Calculated properties

Calculations on AgCuSb2Se4 [P-1] with r2SCAN yield a net spin moment of 0.00 μB per atom.

With r2SCAN, we obtain for Hg6TeO6F6 [R-3, rhombohedral] a formation energy from the elements of -1.09 eV/atom.

Calculations on RuTi2O6 [P4_2/mnm, tetragonal] with r2SCAN+U yield a shear modulus G of 109 GPa and a Young's modulus of elasticity of 283 GPa.

Calculations on kesterite ZnCu2SiTe4 with r2SCAN yield a volume per atom of 26.6 Å³/atom.

With HSE06, we obtain for SnBeRuTi [F-43m, cubic] a theoretical Eg (direct) of 0.83 eV.

Calculations on Bi4Au3La3 [I-43d, cubic] (temperature: 900, bands: hse06, carriers: holes, doping: 19) with AMSET without the carriers' screening of phonons (r2SCAN's bands fitted to HSE06's, with spin-orbit coupling) yield a hole mobility at 900 K (AMSET) of 29 cm² V⁻¹ s⁻¹, an AMSET hole mobility along the second-best axis at 900 K of 29 cm² V⁻¹ s⁻¹, a POP share of the total hole scattering rate at 900 K (pure crystal) of 93 %, an inverse hole lifetime due to polar phonons in the impurity-free crystal at 900 K of 39.7 per ps, a μh (p = 10¹⁹ cm⁻³, 900 K, AMSET) of 27 cm² V⁻¹ s⁻¹ and a p-type conductivity at p = 10¹⁹ cm⁻³ and 900 K (AMSET) of 242 S/cm.

With rev-vdW-DF2, we obtain for Bi2Ga2Te5 [P-3m1] a volumetric mass density of 6.63 g cm⁻³ and a decomposition energy ΔEd (compound minus competing phases) of 18 meV atom⁻¹.

As measured, BN (hexagonal, P63/mmc) has a formation enthalpy of -252.3 kJ/mol (300 K). Calculations on BN [P42/mmc] with r2SCAN yield a formation energy from the elements of 0.07 eV/atom.

Calculations on AuAlSiTe4 [I-4] with HSE06+D3 yield a theoretical bandgap energy of 1.35 eV.

With HSE06, we obtain for MoNbInTe4 [Pbcm, orthorhombic] a theoretical bandgap energy of 0.51 eV.

Calculations on SnZn2SiN4 [Pmn2_1, orthorhombic] with r2SCAN yield a theoretical bandgap energy of 1.60 eV.

With HSE06+D3, we obtain for CsO2 [Immm] (remark: the magnetic order is undecided) a largest atom-resolved magnetic moment of 0.31 μ_B, a saturation magnetisation μ_0M_s of 0.17 T and a ferromagnetic stabilization energy relative to the lowest competing magnetic order of -0.1 meV per magnetic atom.

With r2SCAN+U, we obtain for FeTi6TaO16 [C2/m] (remark: without LO-TO splitting) a highest phonon wavenumber at q = 0 (without LO–TO splitting) of 845 1/cm.

With isotropic Eliashberg theory in PBEsol, we obtain for TcPaGe [Pnma, orthorhombic] an isotropic Migdal–Eliashberg critical temperature of 0.2 K.

Experiment gives ZnTiO3 (R-3) a static permittivity of 20 (at 1 MHz). With r2SCANh, we obtain for zinc metatitanate [P2_1/c, monoclinic] a static k value of 34.0.

With r2SCAN+rVV10, we obtain for InCsO2 [I-42d, tetragonal] a net spin moment of 0.00 μB per atom.

Calculations on Sr2HgSn [Fm-3m] with r2SCAN yield a formation energy from the elements of -0.74 eV/atom.

With r2SCAN+rVV10, we obtain for Ge5P12Se5 [P2_1/m, monoclinic] a theoretical bandgap energy of 0.20 eV.

Calculations on In6Hg3P5S4 [I-4m2, tetragonal] with Meep, on r2SCAN+rVV10 yield a dense L/S contrast of the mask of 93.9 % and a two-pitch best-focus delta of the mask of 7.5 nm.

With Boltzmann equation in PET-MAD, on a structure that the potential relaxed and DFT didn't, we obtain for BiLiK2 [P6_3/mmc, hexagonal] (temperature: 300) a direction-averaged lattice thermal conductivity at room temperature from the phonon BTE with a machine-learning interatomic potential of 1.38 W/(m K), a lattice thermal conductivity along the most conductive direction at room temperature from the Boltzmann transport equation with a machine-learned potential of 1.46 W/(m K), a lattice contribution to the thermal conductivity at room temperature, minimized over direction (Boltzmann equation, ML interatomic potential) of 1.23 W/(m K), a ratio of κL along the most conductive direction to that along the least conductive at room temperature (Boltzmann transport, ML interatomic potential) of 1.18, a mean lattice contribution to the thermal conductivity at room temperature with all elements monoisotopic (Boltzmann equation, machine-learnt potential) of 1.42 W/(m K) and an average phonon broadening relative to mode frequency at room temperature from the BTE with a machine-learning force field of 2.94 %.

Calculations on Ca2Te2O7 [Fd-3m, cubic] with r2SCAN yield a minimum plasma frequency over polarization directions of 2.82 eV, a principal plasma energy ratio ħω_p,mid/ħω_p,max of 1, a total solar absorptance of a smooth, flat surface of 62 %, a light transmittance τv of a layer of thickness 10 nm under daylight illumination of 96 %, a localised surface plasmon Q factor (−ε1/ε2) for 633 nm light of 0.00 and a R(633 nm) of 1 %.

With r2SCAN+rVV10, we obtain for AgTe3(321) [Im-3m, cubic] a surface energy γ of 0.44 J/m².

With r2SCAN+rVV10, we obtain for CuAu-ordered CuAlSe2 [P-4m2] (temperature: 300, grain: 20) a lattice thermal conductivity along the c axis at room temperature (BTE, r2SCAN) of 6.89 W/(m K).

Calculations on InCa3O2 [P6_3/mmc, hexagonal] with r2SCAN yield a shear modulus G of 48 GPa and a Young's modulus of elasticity of 118 GPa.

Calculations on Ga2WN4 [R-3] with r2SCAN yield a net spin moment of 0.00 μB per atom.

Calculations on SnGeSi4 [P2/m] with HSE06 yield a phonon mean-free-path at a normalised accumulated thermal conductivity of 0.5 at room temperature (Peierls–Boltzmann equation, HSE06) of 86.7 nm, a directionally averaged lattice thermal conductivity κL of the isotopically pure crystal at room temperature from the HSE06 phonon BTE of 17.96 W/(m K) and a relative contribution of four-phonon processes to the scattering of heat-carrying modes at room temperature, from the Boltzmann transport equation with HSE06 of 9.6 %.

Calculations on Ta2O3Cl3 [Amm2, orthorhombic] with HSEsol yield a theoretical Eg (direct) of 1.55 eV and a volumetric mass density of 4.44 g cm⁻³.

Measurements on NaFe3S2O14H6 (R-3m) find a volume of 9.86 Å³/atom (diffraction). With r2SCAN+U, we obtain for NaFe3S2O14H6 [C2, monoclinic] a volume per atom of 9.9 Å³/atom.

Calculations on BeAu2 [I4/mmm, tetragonal] with r2SCAN yield a formation energy from the elements of -0.12 eV/atom.

Experimentally, CuInS2 (chalcopyrite, I-42d) has a thermal conductivity of 0.037 W/(cm K). With HSE06, we obtain for CuAu-type copper indium disulfide (temperature: 300) a κL along the highest-κL direction (BTE, HSE06, 300 K) of 9.87 W/(m K), a directionally averaged lattice thermal conductivity κL of the isotopically pure crystal at room temperature from the HSE06 phonon BTE of 9.66 W/(m K), a four-phonon contribution to the total scattering rate of heat-carrying phonons at room temperature (HSE06) of 22 %, a phonon mean-free-path at a normalised accumulated thermal conductivity of 0.5 at room temperature (Peierls–Boltzmann equation, HSE06) of 259.6 nm, a κ_lat (a axis, 300 K, HSE06 BTE) of 9.87 W/(m K) and a lattice thermal conductivity along the b axis at room temperature from the Boltzmann transport equation with HSE06 of 9.87 W/(m K).

Calculations on SnGa2Fe3 [P-6m2, hexagonal] with r2SCAN yield a volumetric mass density of 7.37 g cm⁻³, a cohesive energy per atom of 3.89 eV/atom and a Fermi-level density of states of 0.424 per eV per atom.

With rev-vdW-DF2, we obtain for BiCa [Fm-3m, cubic] a net spin moment of 0.00 μB per atom.